Calculations on Ga2YLaO6 in P4/mmm with MACE-MPA-0 (machine-learned potential) yield a cell volume per atom of 11.7 Å³/atom.
Calculations on SnSiO4 in C2/m with rigid-ion Morse (force field) yield a cell volume per atom of 10.2 Å³/atom.
With DFT (PBE), we obtain for Al2Co4NbTi in P-4m2 a cell volume per atom of 12.9 Å³/atom.
Calculations on MnLiF3 in Pccn with DFT (PBE) yield a cell volume per atom of 11.8 Å³/atom.
Calculations on TiNiGeSi in Pm (+0.8% biaxial strain in the (001) plane) with MACE-MPA-0 (machine-learned potential) yield a cell volume per atom of 14.5 Å³/atom.
Calculations on In2TeS in Fmmm (-1% biaxial strain in the (100) plane) with DFT (PBE) yield a cell volume per atom of 30.4 Å³/atom.
Calculations on SnGeSe2 in R-3m (+1.5% uniaxial strain along [1-100]) with DFT-LDA yield a cell volume per atom of 24.2 Å³/atom.
Calculations on Zn4CdS5 in R3m with DFT (PBEsol) yield a cell volume per atom of 20.3 Å³/atom.
With DFT-LDA, we obtain for AlInPAs in R3m a cell volume per atom of 23.6 Å³/atom.
Measurements on LaAs (Fm-3m) find a volume of 29.09 Å³/atom (diffraction). Calculations on rock-salt LaAs in Fm-3m with PBE+D3(BJ) yield a cell volume per atom of 28.9 Å³/atom.
In experiments on RhCuO2 (R-3m), the volume is 11.71 Å³/atom (diffraction). With DFT (PBEsol), we obtain for delafossite RhCuO2 in R-3m a cell volume per atom of 11.5 Å³/atom.
As measured, CoS2 (Pa-3) has a volume of 14.16 Å³/atom (295 K, diffraction). Calculations on cattierite (CoS2) with MACE-MPA-0 (machine-learned potential) yield a cell volume per atom of 13.5 Å³/atom.